With revPBE, we obtain for cuprite (Cu2O) a V/N of 14 Å^3/atom. Experimentally, it has a volume of 12.97 Å³/atom (diffraction).